First-principles data

Formula & Symmetry & Theory & Remark & Result & experiment \\
\hline
Ba2MnPt3Sn4 & P-4m2 & DFT-r2SCAN & - & modulus of the Mn atomic spin moment with SO coupling 4.07 μB; spin contribution to the total magnetic moment with SOC 3.83 μB per formula unit & - \\
Cr2Si2O7 & C2/m & r2SCAN+U & - & K/μ 2.15; speed of sound (longitudinal) 8.95 km/s; transverse wave speed cT 4.79 km/s; average elastic wave velocity vm 5.35 km/s; Debye temperature 728 K; minimum lattice thermal conductivity κ_min 2.2 W m⁻¹ K⁻¹ & - \\
Pt2 Sc3 & R-3 & DFT-r2SCAN & - & real permittivity ε′ at 633 nm -4.9; imaginary permittivity ε″ at 633 nm 17 & - \\
In10 La2 Ni1 & I4/mmm & DFT-r2SCAN & - & In 5s electron count per atom (filled states) 1.0; indium 5s band centre (filled states only, Fermi level at zero) -6.23 eV; In 5p electron count per atom (filled states) 2.1; indium 5p band centre (filled states only, Fermi level at zero) -3.45 eV & - \\
Eu2ZnSi2O7 & P-421m & DFT-r2SCAN & - & μ_0M_s 0.99 T; spin polarization ratio at the Fermi level 97 % & - \\
As2 Fe1 O6 Sr2 & C2/m & r2SCAN+U & - & effective mass of electrons along the crystallographic b axis 0.51 m0; electron effective mass at 8° from [10−1] 1.1 m0; electron effective mass at 6° from [101] 1.8 m0 & - \\
CoTi3S6 & P6322 & DFT-r2SCAN & - & E_form -1.32 eV/atom & - \\
Al4 Ga4 La3 & Immm & DFT-r2SCAN & - & shear modulus μ 52.8 GPa; Young modulus 128 GPa; lateral contraction ratio ν 0.21; density ρ 5.40 g/cm³; incompressibility K 72.3 GPa; universal anisotropy factor AU 0.27 & - \\
C12H6N2S4 & P2_1/c & r2SCAN+rVV10 & - & C 2p electron count per atom (filled states) 2.7; occupied C 2p band center relative to the valence band maximum -5.60 eV; H 1s electron count per atom (filled states) 0.7; occupied H 1s band center relative to the valence band maximum -7.03 eV; N 2p electron count per atom (filled states) 3.5; occupied N 2p band center relative to the valence band maximum -4.67 eV & - \\
C24H26N4 & P-1 & r2SCAN+rVV10 & - & density-of-states mass of conduction electrons 11 m0; NC (300 K) 9.4e+20 per cm³; gap to the next-higher conduction band 0.77 eV; effective mass of a hole (m*h) 28 m0; density of states effective mass of holes 16 m0; effective density of states for holes at T = 300 K 1.6e+21 per cm³ & - \\
Co3 Ni1 O8 & C2/m & r2SCAN+U & - & Néel temperature 38 K; mean-field ordering temperature 84 K; Curie–Weiss temperature 14 K; magnon bandwidth W 96 meV; speed of the fastest magnons 5.6 km/s; lowest magnon velocity 2.5 km/s & - \\
Cl6 Cr1 Na1 Pb1 & P-31c & r2SCAN+U+rVV10 & - & E_form -1.51 eV/atom & - \\
As6 Sc1 Y5 & C2/m & DFT-r2SCAN & - & Y 4d electron count per atom (filled states) 1.9; Sc 3d electron count per atom (filled states) 1.7; scandium 3d band centre (filled states only, Fermi level at zero) -2.20 eV; As 4s electron count per atom (filled states) 1.5; arsenic 4s band centre (filled states only, Fermi level at zero) -10.39 eV; As 4p electron count per atom (filled states) 4.0 & - \\
Ca2 Ga3 Ge1 Zn4 & P-4m2 & DFT-r2SCAN & - & Ca-3d N(EF) per eV per Ca atom 0.29; Zn-3d N(EF) per eV per Zn atom 0.015; Ga-4s N(EF) per eV per Ga atom 0.053; Ga-4p N(EF) per eV per Ga atom 0.53; Ge-4s N(EF) per eV per Ge atom 0.060; Ge-4p N(EF) per eV per Ge atom 0.34 & - \\
SrLa4Se5 & C2/m & r2SCAN+rVV10 & metallic, and in good metals electrons carry most of the heat & K/μ 1.91; speed of sound (longitudinal) 4.38 km/s; transverse wave speed cT 2.43 km/s; average elastic wave velocity vm 2.71 km/s; Debye temperature 264 K; minimum lattice thermal conductivity κ_min 0.55 W m⁻¹ K⁻¹ & - \\
Ga1 Mg1 Pd14 & P4/mmm & DFT-r2SCAN & - & colour parameter L* 85; redness (a*) 1; CIELAB b* (+ yellow, − blue) 4; C*ab 4 & - \\
K2Na2HgP2 & R-3m & r2SCAN+rVV10 shifted to the HSE06 gap & - & long-wavelength refractive index 2.33; electronic part of the relative permittivity (εel) 5.43; RI at 589 nm 2.72; long-wavelength Δn 0.682; birefringence Δn at 589 nm 1.095; photon energy hν at the 1 per micron onset of direct absorption 2.10 eV & - \\
Au1 Ba2 Pd2 & Immm & DFT-r2SCAN & - & real permittivity ε′ at 633 nm 0.26; imaginary permittivity ε″ at 633 nm 13 & - \\
Sc2O3 & Pna21 & DFT-r2SCAN & - & mean atomic volume 12.3 Å3/atom & Sc2O3 (Ia-3): volume 11.89 Å³/atom (296 K, diffraction) \\
Ba2 Bi1 O4 & I4/mmm & DFT-r2SCAN & - & intraband plasma frequency 2.81 eV; rms Fermi velocity ⟨v_F²⟩^(1/2) 7.28 ×10⁵ m/s; product of resistivity and mean free path 45.2 ×10⁻¹⁶ Ω m²; lowest free-carrier plasma energy 0.15 eV; highest plasma frequency ωp in any direction 3.43 eV; ρλ product along the best axis 30.2 ×10⁻¹⁶ Ω m² & - \\
C9H14N4NiS4 & P-1 & r2SCAN+rVV10 & - & NN C–H separation 1.09 Å; NN C–N separation 1.29 Å; NN C–S separation 1.72 Å; NN Ni–N separation 1.88 Å & - \\
La2 S1 Te2 & Ibam & r2SCAN+rVV10 & - & mh* along c 0.20 m0; hole mass along the a-axis 0.86 m0; hole effective mass along the b axis 1.2 m0 & - \\
C6 Cs2 K1 Mn1 N6 & P2_1/c & DFT-r2SCAN & - & μ_Mn 1.64 μB & - \\
Cs5 Fe3 O6 & P2_12_12_1 & r2SCAN+U & - & energy above hull (E_hull) 1 meV/atom; density ρ 4.76 g/cm³ & - \\